With DFT (r2SCAN), we obtain for AcPaS4 (#123) a r2SCAN gap without SOC of 0.60 eV.
With DFT (r2SCAN), we obtain for La3AgSiTe7 (P63) a r2SCAN gap without SOC of 1.29 eV.
Calculations on C36H24N6O8S4Zn2 (#2) with DFT (r2SCAN) yield a r2SCAN gap without SOC of 3.08 eV.
With DFT (r2SCAN), we obtain for Sr3MgH8 (#186) a r2SCAN gap without SOC of 3.52 eV.
With DFT (r2SCAN), we obtain for sodium fluorotitanate (Na2TiF6) (#150) a r2SCAN gap without SOC of 5.53 eV.
With DFT (r2SCAN), we obtain for BaY2PdO5 (#127) a r2SCAN gap without SOC of 2.52 eV.
Calculations on Li3Ag(NO3)4 (#155) with DFT (r2SCAN) yield a r2SCAN gap without SOC of 2.68 eV.
With DFT (r2SCAN), we obtain for scandium vanadate (ScVO4) (#63) a r2SCAN gap without SOC of 3.44 eV. Measurements on ScVO4 (I41/amd) find an optical gap of 3.49 eV (77 K, lowest band of the luminescence excitation spectrum).
With DFT (r2SCAN), we obtain for KAcPo2 (#166) a r2SCAN gap without SOC of 1.96 eV.
With DFT (r2SCAN), we obtain for ZnScF5 (#15) a r2SCAN gap without SOC of 6.19 eV.
Calculations on LiTiCoSn (#216) with DFT (r2SCAN) yield a r2SCAN gap without SOC of 1.15 eV.
With DFT (r2SCAN), we obtain for corundum-type Mg4Ta2O9 (P-3c1) a r2SCAN gap without SOC of 4.85 eV.
With DFT (r2SCAN), we obtain for C14H20O6 (#2) a r2SCAN gap without SOC of 3.59 eV.
Calculations on Ra3P2S8 (#164) with DFT (r2SCAN) yield a r2SCAN gap without SOC of 2.44 eV.
Calculations on sodium germanide (NaGe) (#15) with DFT (r2SCAN) yield a r2SCAN gap without SOC of 1.07 eV.
With DFT (r2SCAN), we obtain for LiLa2TaO6 (P21/c) a r2SCAN gap without SOC of 4.47 eV.
Calculations on La2(C4O4)(SO4)2·4H2O (#14) with DFT (r2SCAN) yield a r2SCAN gap without SOC of 3.24 eV.
With DFT (r2SCAN), we obtain for Ac2O2Se (P-3m1) a r2SCAN gap without SOC of 2.76 eV.
Calculations on SrCa5Te6 (C2/m) with DFT (r2SCAN) yield a r2SCAN gap without SOC of 1.95 eV.
With DFT (r2SCAN), we obtain for Sr2GaAsSe5 (#36) a r2SCAN gap without SOC of 1.35 eV.
Calculations on K3Ti2TaO8 (#164) with DFT (r2SCAN) yield a r2SCAN gap without SOC of 3.47 eV.
With DFT (r2SCAN), we obtain for Ca2BiNbO6 (#36) a r2SCAN gap without SOC of 3.64 eV.
Calculations on Si19Te8 (#161) with DFT (r2SCAN) yield a r2SCAN gap without SOC of 1.12 eV.
With DFT (r2SCAN), we obtain for LiGa3I4 (#139) a r2SCAN gap without SOC of 1.40 eV.
Calculations on CaTe2O5 (P21/c) with DFT (r2SCAN) yield a r2SCAN gap without SOC of 3.89 eV.
With DFT (r2SCAN), we obtain for K3Al4(PO4)2F9 (#11) a r2SCAN gap without SOC of 6.42 eV.
With DFT (r2SCAN), we obtain for C9H12O4 (P1) a r2SCAN gap without SOC of 3.40 eV.
With DFT (r2SCAN), we obtain for C10H9ClO3 (P-1) a r2SCAN gap without SOC of 2.35 eV.
With DFT (r2SCAN), we obtain for KAlGe3O8 (#8) a r2SCAN gap without SOC of 3.96 eV.
With DFT (r2SCAN), we obtain for Ra3CaSn2O6 (#164) a r2SCAN gap without SOC of 2.14 eV.
Calculations on Au3NbSe4 (#215) with DFT (r2SCAN) yield a r2SCAN gap without SOC of 0.75 eV.
Calculations on K5VO4F2 (#38) with DFT (r2SCAN) yield a r2SCAN gap without SOC of 4.53 eV.